Computed values

compound, space group, system, measured, functional, result
Pb2SSe, R-3m, at 3 GPa, "PbS0.5Se0.5 (alloy, Fm-3m) at ambient pressure: band gap 0.33 eV (300 K)", LAK, calculated Eg^dir 1.065 eV
cubic CuAl₂ intermetallic, Fm3̄m, in the PtAl₂ lattice, "unstrained CuAl2 (I4/mcm): bulk modulus 117 GPa (powder, equation of state fit)", DFT (PBE), compression modulus 63 GPa